{"formula": "rhombohedral ordered Mg₀.₅Zn₀.₅O", "sg": "R-3m", "xc": "DFT (PBEsol)", "remark": "doubtful: it includes the strain energy of another functional's geometry", "ΔE (vs. Pmn21 phase) [meV/atom]": -9.19}
{"formula": "hexagonal molybdenum mononitride", "sg": "P6₃/mmc", "case": "(0001)-plane biaxial strain: -1.6%", "xc": "DFT (r2SCAN)", "lowest optical phonon frequency at Γ (imaginary shown as negative) [cm-1]": 116.8}
{"formula": "MoP", "sg": "P-6m2", "case": "+1.2% biaxial strain in the (0001) plane", "xc": "DFT (PBEsol)", "D(E) averaged from about 0.2 eV below to about 0.2 eV above E_F [states/eV per atom]": 0.415, "mean Fermi speed [10⁵ m/s]": 5.938, "ΔE vs. the undeformed cell [meV/atom]": 4.767, "⟨σ_∥⟩ (tension positive) [GPa]": 4.574}
{"formula": "tetragonal copper scandium oxide", "sg": "P4/mmm", "xc": "r2SCAN+rVV10", "D(E) averaged from about 0.2 eV below to about 0.2 eV above E_F [states/eV per atom]": 0.288, "mean Fermi speed [10⁵ m/s]": 5.270}
{"formula": "trigonal InCu₂AlO₄", "sg": "P-3m1", "case": "(0001)-plane biaxial strain: -1.6%", "xc": "hybrid DFT (HSE06)", "calculated VBM–CBM gap [eV]": 2.11}
{"formula": "trigonal Cd₃S₂Se", "sg": "P3m1", "xc": "DFT (PBE)", "lattice parameter along the a axis [Å]": 4.249, "c-axis length [Å]": 20.79, "density ρ [g cm⁻³]": 4.909, "average nearest-neighbour interatomic distance [Å]": 2.587, "shortest Cd–neighbor distance in the first coordination shell [Å]": 2.563, "maximum first-shell Cd–neighbour separation r_max [Å]": 2.682}
{"formula": "orthorhombic Mo₂WTaSe₈", "sg": "Pmm2", "xc": "GFN1-xTB (tight binding)", "calculated VBM–CBM gap [eV]": 0.00}
{"formula": "Ni3Cu3Sn2", "sg": "Pm", "case": "at 9 GPa", "xc": "LDA (VWN)", "D(E) averaged from about 0.2 eV below to about 0.2 eV above E_F [states/eV per atom]": 0.482}
{"formula": "CoNi2Si", "sg": "Fm-3m", "xc": "DFT-LDA", "magnetization M [μB/atom]": 0.27}
{"formula": "tetragonal ZrAl₂CaO₆", "sg": "P4/mmm", "xc": "PET-OMat-S+D3(BJ) (machine-learned potential)", "average volume per atom [Å3/atom]": 9.8}
{"formula": "trigonal Zn₅CoO₆", "sg": "P3m1", "case": "(0001)-plane biaxial strain: +2%", "xc": "DFT (PBEsol)", "remark": "doubtful", "D(E) averaged from about 0.4 eV below to about 0.4 eV above E_F [states/eV per atom]": 0.185, "spin polarization around the Fermi energy [%]": -84.55}
{"formula": "orthorhombic Pd₃Ir₂", "sg": "Immm", "xc": "DFT (PBEsol)", "average volume per atom [Å3/atom]": 14.3}
{"formula": "orthorhombic indium monosulfide", "sg": "Pnnm", "case": "at 2 gigapascals", "xc": "SevenNet-0 (machine-learned potential)", "average volume per atom [Å3/atom]": 23.2, "experiment": "InS (Pnnm) at ambient pressure: volume = 23.29 Å³/atom (diffraction)"}
{"formula": "monoclinic ordered Sc₀.₅Ga₀.₅N", "sg": "C2/m", "xc": "DFT (PBE)", "shortest Sc–neighbor distance in the first coordination shell [Å]": 2.170, "maximum first-shell Sc–neighbour separation r_max [Å]": 2.306}
{"formula": "orthorhombic ordered Ta₀.₅Nb₀.₅Mo", "sg": "Pmmm", "case": "+1.5% shear, axes [010] and [001]", "xc": "DFT (PBEsol)", "average nearest-neighbour interatomic distance [Å]": 2.742, "shortest Nb–neighbor distance in the first coordination shell [Å]": 2.742, "maximum first-shell Nb–neighbour separation r_max [Å]": 2.792}
{"formula": "orthorhombic Ru₃VZr₂Si₃", "sg": "Amm2", "case": "(001)-plane biaxial strain: +1%", "xc": "BLYP", "magnetization M [μB/atom]": 0.13}
{"formula": "orthorhombic CaSi₆N₈", "sg": "Imm2", "xc": "DFT (PBEsol)", "formation energy from the elements [eV per atom]": -1.23}
{"formula": "ZnCu2", "sg": "I4/mmm", "case": "-1% biaxial strain in the (001) plane", "xc": "revPBE", "D(E) averaged from about 0.2 eV below to about 0.2 eV above E_F [states/eV per atom]": 0.306, "mean Fermi speed [10⁵ m/s]": 10.63, "ΔE vs. the undeformed cell [meV/atom]": 0.250, "⟨σ_∥⟩ (tension positive) [GPa]": -0.492}
{"formula": "orthorhombic ordered Hf₀.₅Ti₀.₅Ge", "sg": "Pmma", "xc": "MACE-MPA-0 (machine-learned potential)", "remark": "doubtful", "average volume per atom [Å3/atom]": 17.6}
{"formula": "InSbSeTe₂", "case": "2D form", "xc": "revPBE", "remark": "doubtful", "harmonic mean of the directional hole effective masses [m₀]": 0.428}
{"formula": "orthorhombic ordered W₀.₅Mo₀.₅O₃", "sg": "Cmm2", "case": "uniaxial [001] strain of -3%", "xc": "DFT (PBEsol)", "remark": "doubtful", "electron band mass [m₀]": 0.46}
{"formula": "orthorhombic Ni₂PtMn", "sg": "Pmmm", "xc": "MACE-MPA-0 (machine-learned potential)", "remark": "without LO-TO splitting", "maximum zone-center phonon frequency (no LO-TO splitting) [cm-1]": 225}
{"formula": "Pb3Hf2SnO9", "sg": "Cm", "xc": "DFT (PBEsol)", "remark": "doubtful", "electron band mass [m₀]": 0.35}
{"formula": "rhombohedral Nb₅C₂N₃", "sg": "R-3m", "case": "(0001)-plane biaxial strain: +1.2%", "xc": "DFT (PBEsol)", "average volume per atom [Å3/atom]": 10.9}